| crystal | symmetry | system | theory | remark | result | measured |
|---|---|---|---|---|---|---|
| nickelous sulfate | Pnma, No. 62 | - | r2SCAN+U | - | magnetization M 0.00 μ_B/atom | - |
| SmAgO2 | R-3m, No. 166 | - | Boltzmann equation in the hybrid HSE06 | - | HSE06 BTE fraction of phonon thermal conductivity arising from intermode tunneling at 300 K 0.60 %; highest-to-lowest directional ratio of lattice thermal conductivity κl at 300 K obtained by solving the BTE with HSE06 1.43; lowest principal lattice thermal conductivity (LTC) at 300 K from an HSE06 phonon BTE calculation 13.81 W/mK; mean relative phonon linewidth at 300 K (BTE, HSE06) 1.44 %; orientation-averaged phonon thermal conductivity at 300 K calculated with the HSE06 hybrid functional 15.81 W/mK | - |
| In4S(121) | I4/m, No. 87 | - | r2SCAN+rVV10 | - | E_vac − EF 3.94 eV | - |
| HgCd2Se3 | Cc, No. 9 | - | perturbation theory (r2SCAN) | - | ε∞ (AMSET input) 8.3 | - |
| barium bromide iodide | Pnma, No. 62 | - | PBEsol, with the gap widened to HSE06's | - | ε∞ (scissor-corrected to the HSE06 gap) 3.8; static dielectric constant with the band gap corrected to the HSE06 value 10.2 | - |
| Mn7(PO4)6 | P-1, No. 2 | - | Boltzmann equation in r2SCAN+U | without scattering by spins | κL,max/κL,min (r2SCAN+U, 300 K) 1.99; smallest eigenvalue of the κ_lat tensor (r2SCAN+U, T = 300 K) 0.86 W/mK; directionally averaged κL at 300 K (BTE, r2SCAN+U) 1.31 W/mK | - |
| Rb2Sn2O3 | Pnma, No. 62 | - | r2SCAN+rVV10 | - | crystallographic density Dx 4.43 g cm⁻³; energy above the convex hull of competing phases 15 meV atom⁻¹; atomisation energy per atom 4.05 eV/atom | - |
| scheelite-type dysprosium orthoniobate | - | - | DD-r2SCANH | 4f levels left out | theoretical E_gap 6.34 eV | DyNbO4 (monoclinic fergusonite, C2/c): band gap 4.93 eV (powder, UV-vis diffuse reflectance) |
| CuIn2AsTe2 | Cc, No. 9 | - | r2SCAN+rVV10 | - | enthalpy of formation -0.33 eV/atom | - |
| K2AgP | Cmcm, No. 63 | - | HSE06 | - | V/N 28.7 Å³ per atom | volume 28.14 Å³/atom (diffraction) |
| SrFeSbO5 | P-1 | - | r2SCAN+U | - | crystallographic density Dx 5.27 g cm⁻³; energy above the convex hull of competing phases 17 meV atom⁻¹ | - |
| RbMo3Cl7 | C2/c | - | r2SCAN+U+rVV10 | - | theoretical absorption onset relative to the band gap 0.00 eV | - |
| cubic antiperovskite Ti3TlN(110) | - | - | PBEsol | - | E_vac − EF 3.78 eV | - |
| Mg2SbN3 | C2/m | temperature: 600, bands: hse06, carriers: holes, doping: 19 | strained cells' stresses (r2SCAN) | - | AMSET input longitudinal modulus 351 GPa | - |
| Lu5SbTe5 | C2/m | - | PBEsol with the coupling to phonons | - | electronic specific heat coefficient γ 9.79 mJ/(mol K²) | - |
| double perovskite Dy2NiRuO6 | - | - | r2SCAN | - | shear elastic modulus 79 GPa; elastic modulus (E) 208 GPa | - |
| scheelite dysprosium orthovanadate | - | - | r2SCAN | - | V/N 11.7 Å³ per atom | DyVO4 (I41/amd): volume 13.34 Å³/atom (diffraction) |
| LaScS3 | Pnma, No. 62 | - | r2SCAN | - | enthalpy of formation -2.39 eV/atom | - |
| dititanium nitride | P4/nmm, No. 129 | - | r2SCAN | - | enthalpy of formation -1.37 eV/atom | Ti2N (P42/mnm): formation enthalpy -397.4 kJ/mol (handbook value quoted as experimental) |
| BaCu2SnS4 | P3121 | (10-12) surface | r2SCAN+rVV10 | - | γ_surf 0.69 J m⁻² | - |
| ilmenite-type cadmium metastannate | - | - | strained cells' stresses (r2SCAN) | - | AMSET input longitudinal modulus 218 GPa | - |
| BiRhS | P213 | - | G0W0 with spin-orbit coupling | - | theoretical E_gap 0.80 eV | - |
| cubic antiperovskite Ca3PN | - | - | r2SCAN's bands fitted to HSE06's (with spin-orbit coupling) | - | HSE06+SOC band gap of the bands used 1.60 eV | - |
| orthorhombic Cu2GeSe3 | Imm2 | - | r2SCAN | - | magnetization M 0.00 μ_B/atom | - |
| tetragonal lanthanum orthovanadate | - | - | HSE06 | - | V/N 15.1 Å³ per atom | LaVO4 (P21/c): volume 13.91 Å³/atom (diffraction) |
| Pd2ZrIn | Fm-3m | - | r2SCAN | - | B0 152 GPa | - |
| Y3AgAl3 | C2/m | - | r2SCAN | - | V/N 23.7 Å³ per atom | - |
| Zn2Sn2Sb3P | C2, No. 5 | - | r2SCAN+rVV10 | - | enthalpy of formation -0.11 eV/atom | - |
| phe-beryllium phosphorus nitride | - | - | r2SCAN | - | electron effective mass 0.96 m_e | - |
| SrMgF4 | Cmc21 | - | r2SCAN+rVV10 | - | V/N 13.0 Å³ per atom | SrMgF4 (P21): volume 13.31 Å³/atom (298 K, diffraction) |
| Lu4HfN4 | I4/m, No. 87 | - | r2SCAN | - | B0 164 GPa | - |
| Fe4Ni3(-211) | P-1, No. 2 | - | r2SCAN | - | γ_surf 2.29 J m⁻² | - |